Computed values

Calculations on rhombohedral AuPd in R-3m (4 + 4 superlattice) with r²SCAN yield an average volume per atom of 16.4 A^3/atom.
Calculations on hexagonal Au2BaSi2Sr in P-6m2 (4 + 4 superlattice) with r²SCAN yield an average volume per atom of 25.8 A^3/atom.
With GGA-PBEsol, we obtain for Zn2PN3 in Cmc21 an average volume per atom of 10.4 A^3/atom.
With GGA-PBEsol, we obtain for tetragonal CuFePd2 in P4/mmm an average volume per atom of 13.1 A^3/atom.
With HSE, we obtain for orthorhombic AgKPRb in Ama2 an average volume per atom of 30.4 A^3/atom.
With Stillinger-Weber (force field), we obtain for tetragonal Cd4SSeTe2 in I-4 an average volume per atom of 29.9 A^3/atom.
Calculations on tetragonal BrClIn2 in P4/mmm (1 + 1 superlattice) with PET-OMat-S (machine-learned potential) yield an average volume per atom of 35.8 A^3/atom.
Calculations on monoclinic O4SnTi in P2/c (1 + 1 superlattice) with vdW-DF-cx yield an average volume per atom of 11.3 A^3/atom.
With BEEF-vdW, we obtain for t-O2Zr an average volume per atom of 11.7 A^3/atom. As measured, it has a volume of 11.16 Å³/atom (diffraction).
With r²SCAN, we obtain for tetragonal B2MoO8W in P-4 (1 + 1 superlattice) an average volume per atom of 14.6 A^3/atom.
With rev-vdW-DF2, we obtain for NbSeS in R-3m (4 + 4 superlattice) an average volume per atom of 20.8 A^3/atom.
With MS-B86bl, we obtain for rocksalt NY in Fm-3m an average volume per atom of 14.8 A^3/atom. In the lab, it shows a volume of 14.50 Å³/atom (diffraction).
With r²SCAN, we obtain for rhombohedral Ag2AlGaO4 in R-3m (2 + 2 superlattice) an average volume per atom of 11.5 A^3/atom.
With GGA-PBEsol, we obtain for tetragonal Ga2SbY in P4/mmm an average volume per atom of 21.2 A^3/atom.
Calculations on tetragonal Al2CoFeIr2Mn2 in P-4m2 with GGA-PBEsol yield an average volume per atom of 12.4 A^3/atom.
Calculations on tetragonal BiInO8V2 in I-4 (1 + 1 superlattice) with LDA+U yield an average volume per atom of 11.5 A^3/atom.